First-principles data

1. ordered W0.5Mo0.5SeTe (P3m1, No. 156): HSE06 computed widest gap near the Fermi level 0.975 eV, computed gap between filled and empty levels 0.975 eV
2. ZrTi4N5 (I4/m), Mo substituting for Ti, 1 in 16: PET-OMat-S (machine-learned potential) substitution energy 2.82 eV
3. CoGa, film with its surfaces parallel to the (110) planes, thickness ≈ 12 Å: LDA work function 5.12 eV
4. H-phase CSTi2: PBEsol formation energy -1.40 eV per atom
5. FLi2 (P-3m1, No. 164), (11-20) slab, thickness t = 5.8 Å: r2SCAN computed band gap 0.00 eV
6. FeMn3Ni7Pt5 (P2, No. 3): PET-OMat-S (machine-learned potential) bulk modulus 172 GPa
7. VCl3 (vanadium(III) chloride) (R-3, No. 148), two-dimensional (2D) nanosheet, number of layers: 1: LDA work function 5.75 eV
8. CaCu5-type LaNi5 (P6/mmm): PBE (remark: doubtful: it includes the strain energy of another functional's geometry) formation energy -0.24 eV per atom [expt.: formation enthalpy = -158.9 kJ/mol, or -0.2745 eV/atom (298 K)]
9. ordered Si0.5Ge0.5 (Pmma, No. 51), (100) slab, slab thickness 7.9 Å, H-passivated: PBE electron affinity 3.33 eV
10. Co2O3 (cobalt(III) oxide) (R-3c, No. 167): HSE06 computed band gap 3.57 eV [expt.: Co2O3 (phase not stated): band gap = 1.8 eV (approximate value)]
11. Sc2SeTe2, two-dimensional (2D) nanosheet: PBE (remark: doubtful) ionization potential 5.32 eV
12. Pb (lead), film with its surfaces parallel to the (001) planes, thickness ≈ 7 Å: PBE density of states within about 0.2 eV of the Fermi level 0.808 states/eV per atom
13. BrCl2PY2 (Pmmm, No. 47): PBE (remark: doubtful: it includes the strain energy of another functional's geometry) formation energy -1.69 eV per atom
14. ordered AlP0.5As0.5 (R3m, No. 160), (11-20) slab, thickness t = 3.9 Å: revPBE electron affinity 3.64 eV
15. L10 titanium aluminide, (110) slab, thickness t = 10.0 Å: PBE density of states within about 0.2 eV of the Fermi level 0.907 states/eV per atom
16. ordered CuIn0.5Ga0.5O2 (P-3m1, No. 164), (10-10) slab, thickness t = 5.4 Å: PBEsol electron affinity 4.61 eV
17. NaCl-type lithium bromide: r2SCAN mean electron effective mass 0.36 electron masses
18. Cu2O (Pn-3m), (111) surface, 4.9 Å film: PBE+U+D3(BJ) computed band gap 1.09 eV [expt.: bulk Cu2O (Pn-3m): band gap = 2.2 eV (direct)]
19. ordered In0.2Al0.8Sb (Cm, No. 8), neutral Al monovacancy (V_Al) (site 4 of 4), periodic cell with 30 atoms: HSEsol (remark: doubtful) net spin moment of the cell 0.500 μB, largest spin moment on one atom 0.056 μB
20. orthorhombic GeS (Pnma), sheet, 4 layers: rVV10 (remark: doubtful) hole mass (harmonic mean over directions) 2.574 m_e
21. ordered Zr0.5Ti0.5N (R-3m, No. 166), neutral Zr antisite on the Ti site (Zr_Ti), periodic cell with 28 atoms: optB88-vdW density of states within about 0.4 eV of the Fermi level 0.403 states/eV per atom
22. alpha-silicon nitride (P31c, No. 159): PBE (remark: doubtful) formation energy -1.01 eV per atom [expt.: formation enthalpy = -828.7 kJ/mol (powder, 298.15 K, fluorine combustion calorimetry)]
23. Mn3Ge (Pm-3m), (111) surface, 8.3 Å film: PBEsol mean distance to the nearest neighbour 2.482 Å, distance between the film's outermost nuclei 6.566 Å, shortest distance between two atoms 2.464 Å
24. berndtite (tin disulfide) (P-3m1, No. 164), Hf replacing Sn (Hf_Sn), (0001)-oriented, in-plane biaxial strain of -2.4%, 1 of 9 sites doped: MACE-MPA-0+D3(BJ) (machine-learned potential) substitution energy -3.11 eV
25. wurtzite ZnSe (P63mc), (10-10) surface, 6.9 Å film: PBEsol mean distance to the nearest neighbour 2.369 Å, distance between the film's outermost nuclei 5.041 Å, shortest distance between two atoms 2.329 Å
26. ordered Ge0.5Si2Sn0.5C2 (Cm, No. 8), neutral C self-interstitial (C_i), 30-site supercell, all Δμ = 0 relative to the elemental phases: r2SCAN formation energy 3.07 eV
27. Mo2Se3Te (P3m1), neutral Li interstitial, 24-atom cell: PBE+D3(BJ) largest shift of a host atom 0.097 Å
28. ordered GeSe0.5Te0.5 (P2_1/m, No. 11), two-dimensional (2D) nanosheet, number of layers: 1: vdW-DF-cx (remark: doubtful) mean electron effective mass 0.36 electron masses
29. Al5As4GaP2 (Cm, No. 8): r2SCAN (remark: doubtful) mean electron effective mass 0.32 electron masses
30. LiSr2ReO6 (I4/m), (100) surface, 11.0 Å film: PBEsol surface energy 1.14 J/m²
31. S4TaV (Cmmm, No. 65): PBEsol lattice constant a 8.185 Å, lattice constant b 8.269 Å, lattice constant c 3.240 Å, density 5.453 g/cm³, mean distance to the nearest neighbour 2.338 Å, mean distance from Ta to its 6 nearest neighbours 2.416 Å
32. ordered InTe0.25Se0.25S0.5 (Cm, No. 8), two-dimensional (2D) nanosheet, number of layers: 1: PET-OMAD-S+D3(BJ) (machine-learned potential) formation energy -0.34 eV per atom